Calculated properties

| Formula | Symmetry | Case | experimental value | Theory | Remark | Volume [Å³ per atom] |
|---|---|---|---|---|---|---|
| Mg₃PtGa₃Ge₂ | P6̄2m, no. 189 | - | - | DFT-PBEsol | - | 18 |
| TiSnTaSe₆ | P3m1, no. 156 | -1% biaxial strain in the (10-10) plane | - | rVV10 | - | 24 |
| InPO4 | I-4 | - | InPO4 (Cmcm): volume = 11.75 Å³/atom (diffraction) | DFT-PBEsol | - | 17 |
| Co₂RhAl₃ | P4/mmm, no. 123 | - | - | AM05 | - | 12 |
| BiAsSe | C2/m, no. 12 | - | - | rVV10 | - | 29 |
| Al₄BP₅ | R3m, no. 160 | - | - | DFT-PBEsol | - | 19 |
| TlAlPAs | P4̄m2, no. 115 | - | - | DFT (LDA) | - | 24 |
| Pb₄SSe₂Te | R3m, no. 160 | - | - | DFT (r2SCAN) | - | 30 |
| BaSr₂Ca₂O₅ | C2/m, no. 12 | - | - | MACE-MPA-0+D3(BJ) (machine-learned potential) | - | 17 |
| CdIn₂S₄ | I4̄2m, no. 121 | - | CdIn2S4 (Fd-3m): volume = 22.48 Å³/atom (diffraction) | DFT-PBEsol | - | 25 |
| 2H-MoTe2 | P63/mmc | - | volume = 24.96 Å³/atom (diffraction) | r2SCAN+rVV10 | - | 26 |
| YPd₂As₂ | P3̄m1, no. 164 | - | - | LAK | - | 21 |
| hexagonal perovskite CsVCl₃ | - | - | volume = 26.79 Å³/atom (diffraction) | PBE0 | not the ground state | 29 |
| Ni2AuCu3 | P4/mmm | - | - | DFT (r2SCAN) | - | 12 |
| CuGaSeTe | I2₁2₁2₁, no. 24 | - | - | DFT (r2SCAN) | - | 25 |
| zinc-blende AlAs | F4̄3m, no. 216 | - | volume = 22.67 Å³/atom (diffraction) | DFT (r2SCAN) | - | 23 |